With DFT (r2SCAN), we obtain for Al<sub>5</sub>PAs<sub>4</sub> [I-4] a hole effective mass (harmonic mean over directions) of 0.288 m_e.

Calculations on BiPO4 [Cmcm] (at 2 GPa) with DFT-PBEsol yield an average volume per atom of 13.0 Å^3/atom. When BiPO4 (P21/m) at ambient pressure is measured, the volume is 13.44 Å³/atom (diffraction).

Calculations on Ag<sub>3</sub>Cu [I4/mmm] with DFT (LDA) yield an average DOS within approximately ±0.2 eV of the Fermi level of 0.269 states/eV per atom and an average electron speed at the Fermi level of 12.66 10⁵ m/s.

With hybrid DFT (HSE06), we obtain for CsPbCO3F [P-6m2] (+0.5% biaxial strain in the (0001) plane) a frequency of the lowest Γ-point optical mode (negative values denote imaginary frequencies) of -106.9 cm-1.

Calculations on Ge3Sn6C [R3m] (at 1.5 GPa) with DFT-PBEsol (remark: without LO-TO splitting) yield a highest-frequency Γ mode without LO–TO splitting of 527 cm-1.

Calculations on CoAl2 [I4/mmm] with PET-OMAD-S (machine-learned potential) (remark: without LO-TO splitting) yield a highest-frequency Γ mode without LO–TO splitting of 464 cm-1.

With DFT-PBEsol, we obtain for SrClBr [R-3m] (remark: without LO-TO splitting) a highest-frequency Γ mode without LO–TO splitting of 173 cm-1.

With DFT (LDA), we obtain for CaBePH [P3m1] a theoretical minimum direct band gap of 2.005 eV.

With DFT-PBEsol, we obtain for KInO<sub>2</sub> [P6<sub>3</sub>/mmc] (under biaxial strain of +2% in the (11-20) plane) a frequency of the lowest Γ-point optical mode (negative values denote imaginary frequencies) of 47.33 cm-1, an average ε<sub>∞</sub> of 3.980 and an orientationally averaged refractive index in the long-wavelength limit of 1.995.

With hybrid DFT (HSE06), we obtain for MgBeSe<sub>2</sub> [Pmc2<sub>1</sub>] a theoretical band-gap energy of 3.87 eV.

Calculations on SrCd<sub>2</sub>P<sub>2</sub> [P-3m1] (lattice parameters set to CaCd<sub>2</sub>P<sub>2</sub> values) with DSH yield a theoretical minimum direct band gap of 1.672 eV. When SrCd2P2 (P-3m1) is measured, the band gap is 1.29 eV (a direct gap, at 298 K, by photoluminescence, on a powder).

With TASK, we obtain for Ba<sub>2</sub>AuP [Fm-3m] a hole effective mass (harmonic mean over directions) of 0.312 m_e.

Calculations on Sc<sub>3</sub>CoIn<sub>2</sub> [P4/mmm] with DFT-PBEsol (remark: without LO-TO splitting) yield a highest-frequency Γ mode without LO–TO splitting of 270 cm-1.

Calculations on La2Pt [I4/mcm] with DFT (r2SCAN) yield a theoretical band-gap energy of 0.00 eV.

With DFT (r2SCAN), we obtain for ZrZnGa [C2/m] a density of 7.349 g/cm3, an average nearest-neighbor distance ⟨d<sub>NN</sub>⟩ of 2.591 Å, a cell length a of 9.874 Å, a unit-cell edge length b of 4.171 Å, a lattice parameter c of 6.575 Å and a β (conventional cell) of 130.9 deg.

Calculations on CsNaZnS<sub>2</sub> [I-4m2] with DFT-PBEsol yield an average volume per atom of 24.8 Å^3/atom.

With DFT (r2SCAN), we obtain for Cd4STeSe2 [Pc] a hole effective mass (harmonic mean over directions) of 0.301 m_e, a highest Γ-point phonon frequency of the simulation cell of 261.9 cm-1 and a mixing enthalpy with respect to Pmn21 Cd<sub>4</sub>SSe<sub>3</sub> and Pmn21 Cd<sub>4</sub>STe<sub>3</sub> of 5.327 meV per atom.

Calculations on NbPt2Zn3 [P4/mmm] with DFT-PBEsol yield a formation energy per atom of -0.38 eV atom⁻¹.

Calculations on ZrTiSi [P-62m] with BLYP yield an average DOS within approximately ±0.2 eV of the Fermi level of 0.809 states/eV per atom.

With DD-PBE0, we obtain for gamma-TeO2 [P212121] a theoretical minimum direct band gap of 4.940 eV. Experiment gives TeO2 (alpha-TeO2 (paratellurite), P41212) a smallest direct gap of 3.79 eV (powder, diffuse reflectance spectroscopy).

Calculations on aluminium diboride [P6/mmm] (ε_[11-20] = -1.2%, uniaxial) with MACE-MPA-0 (machine-learned potential) yield an elastic strain energy of 1.297 meV per atom and a uniaxial tensile stress (negative in compression) of -4.221 GPa.

With hybrid DFT (HSE06), we obtain for Hf<sub>2</sub>Zr<sub>2</sub>Al<sub>3</sub> [P6/mmm] an average volume per atom of 19.5 Å^3/atom.

Calculations on BeAg2TiS4 [I-42m] (-3% uniaxial strain along [100]) with hybrid DFT (HSE06) (remark: without LO-TO splitting) yield a highest-frequency Γ mode without LO–TO splitting of 494 cm-1.

Calculations on Sr<sub>2</sub>Zn<sub>3</sub>O<sub>5</sub> [Immm] with DFT-PBEsol yield an average volume per atom of 12.8 Å^3/atom.

Calculations on Ba<sub>2</sub>Ag<sub>2</sub>AsSb [P-6m2] with hybrid DFT (HSE06) yield a theoretical band-gap energy of 0.37 eV.

Calculations on SiGe3 [R3m] with GFN1-xTB (tight binding) (remark: without LO-TO splitting) yield a highest-frequency Γ mode without LO–TO splitting of 323 cm-1.

With DFT-PBEsol, we obtain for Mg2Zn3SSe4 [R3m] (-1.6% biaxial strain in the (10-10) plane) an elastic strain energy of 3.701 meV per atom and a mean in-plane stress (negative in compression) of -1.617 GPa.

With r²SCAN+D3(BJ), we obtain for SeIBr [P1] a cell length a of 5.845 Å, a unit-cell edge length b of 5.868 Å, a lattice parameter c of 6.550 Å, a density of 4.246 g/cm3, an average nearest-neighbor distance ⟨d<sub>NN</sub>⟩ of 2.537 Å and a mean nearest-neighbour distance of Br of 2.638 Å.

Calculations on Mg<sub>4</sub>SSe<sub>3</sub> [Pm-3m] (ε_[001] = -0.5%, uniaxial) with DFT (LDA) yield an average volume per atom of 18.9 Å^3/atom.

With hybrid DFT (HSE06), we obtain for stannite Cu2HgSiTe4 [I-42m] an average volume per atom of 28.2 Å^3/atom.

With SevenNet-l3i5+D3(BJ) (machine-learned potential), we obtain for InFBrI [R3m] (remark: doubtful: the cell is unstable against strain in DFT) an elastic stiffness constant C<sub>11</sub> of 48.42 GPa, an elastic stiffness constant C<sub>12</sub> of 61.80 GPa, an elastic stiffness constant C<sub>13</sub> of 11.30 GPa, an elastic stiffness constant C<sub>33</sub> of 28.18 GPa and an elastic stiffness constant C<sub>44</sub> of 4.43 GPa.

Calculations on Li<sub>2</sub>TlI<sub>3</sub> [P-4m2] with PBE0 yield a theoretical minimum direct band gap of 4.527 eV.